Simulation summary

bismuth sulfide (R-3c, No. 167) was studied in PBEsol, where its shear modulus (Hill average) equals 11.05 GPa, its Young's modulus (Hill average) equals 31.05 GPa, its elastic constant C11 equals 67.20 GPa, its elastic constant C12 equals 51.96 GPa and its elastic constant C13 equals 47.30 GPa. In experiments on Bi2S3 (Pnma), the Young's modulus is 41.5 GPa.
Pb₇STe₆ (R-3m, No. 166) was studied in PET-OMAD-S (machine-learned potential), where its shear modulus (Hill average) equals 20.58 GPa, its Young's modulus (Hill average) equals 53.25 GPa, its elastic constant C11 equals 70.57 GPa, its elastic constant C12 equals 23.10 GPa, its elastic constant C13 equals 36.62 GPa and its elastic constant C33 equals 53.50 GPa.
Within MACE-MPA-0 (machine-learned potential), Sr4Mg5La (P4/mmm) is found to have a shear modulus (Hill average) of 14.41 GPa, a Young's modulus (Hill average) of 35.51 GPa, an elastic constant C11 of 32.82 GPa, an elastic constant C12 of 15.87 GPa, an elastic constant C13 of 17.12 GPa and an elastic constant C33 of 32.64 GPa.
BeCd₆Se₇ (R3, No. 146) was studied in PET-OMAD-S+D3(BJ) (machine-learned potential), where its shear modulus (Hill average) equals 17.33 GPa, its Young's modulus (Hill average) equals 47.32 GPa, its elastic constant C11 equals 86.34 GPa, its elastic constant C12 equals 46.30 GPa, its elastic constant C13 equals 42.13 GPa and its elastic constant C33 equals 94.02 GPa.